Computed values

alpha-SrAl$_2$O$_4$ by PET-OMat-S (machine-learned potential) => mean atomic volume 14 Å^3/atom [experimental value: volume 13.71 Å³/atom (diffraction)]
TiNb2WC4 (R3m) by HSE12s => mean atomic volume 10 Å^3/atom
rhombohedral Sc$_2$NiGaO$_6$ (R3) by DFT (r2SCAN) => mean atomic volume 10 Å^3/atom
trigonal AlBNSb (P3m1), pressurized to 4 GPa by r²SCAN+rVV10 => mean atomic volume 14 Å^3/atom